Calculated properties

1. rocksalt LaP: r2SCAN (remark: doubtful: so small a gap may close between the k-points) calculated E$_{g}$ 0.09 eV
2. AlNaSi in #129, +2.25% biaxial (001) strain at constant perpendicular cell length: PBEsol average nearest-neighbor distance 2.771 angstrom, d$_{min}$(Na–first shell) 3.147 angstrom, longest Na bond length in the first coordination shell 3.583 angstrom
3. CoCdMg$_{4}$O$_{6}$ in #164: PET-OMat-S (machine-learned potential) (remark: without LO-TO splitting) ω$_{max}$(Γ) 632 cm-1
4. cubic K2TeBr6 in Fm-3m: PBE calculated direct gap E$_{g}$,dir 2.225 eV
5. t-HfO$_{2}$, -1.5% (110) biaxial strain: PET-OMat-S (machine-learned potential) atomic volume 11.0 Å3/atom; vs lab value: unstrained HfO2 (P21/c): volume = 11.53 Å³/atom (diffraction)
6. LiBiGe2O6 in P4/mmm, at 6 GPa: PET-OMat-S (machine-learned potential) lowest q = 0 optical phonon frequency ν$_{opt}$ (minus sign if imaginary) -199.7 cm-1
7. Al$_{3}$InN$_{4}$ in #156, at p = 15 GPa: PBEsol static relative permittivity 9.0
8. SnCdS$_{2}$ in #160, +1.5% strain along [1$\bar{1}$00], no Poisson relaxation: PBE+D3(BJ) calculated direct gap E$_{g}$,dir 0.759 eV
9. NbZr$_{3}$O$_{8}$ in #25: SevenNet-0 (machine-learned potential) (remark: without LO-TO splitting) ω$_{max}$(Γ) 596 cm-1
10. Ta$_{5}$HfC$_{6}$ in #164: PBEsol DOS within ~0.4 eV of E$_{F}$ 0.291 states/eV per atom
11. NbZr$_{3}$Hf$_{2}$N$_{6}$ in #156: LDA (remark: doubtful: it includes the strain energy of another functional's geometry) ΔE$_{f}$ -2.01 eV per atom
12. HfTi3Si4 in Pmn21, Pmn21 order with 40% unlike pairs: PBEsol DOS within ~0.4 eV of E$_{F}$ 0.393 states/eV per atom
13. CdCo2O3 in C2/m, -1% biaxial strain in the (001) plane: PET-OMat-S (machine-learned potential) (remark: doubtful) atomic volume 11.0 Å3/atom
14. AlGa$_{4}$InN$_{6}$ in #156: PBEsol unit-cell edge length a 3.222 angstrom, c lattice constant 15.83 angstrom, density 5.889 g/cm^3, average nearest-neighbor distance 1.945 angstrom, d$_{min}$(Al–first shell) 1.892 angstrom, longest Al bond length in the first coordination shell 1.942 angstrom
15. VTaZrSc in #25, +0.75% (001) biaxial strain: PBEsol calculated E$_{g}$ 0.00 eV
16. Ti$_{2}$SrBaO$_{6}$ in #38, strained +3.6% in shear between [010] and [001]: HSE06 calculated direct gap E$_{g}$,dir 3.888 eV; vs lab value: Ti2SrBaO6 (alloy, Pm-3m): smallest direct gap = 3.96 eV (film, optical transmittance)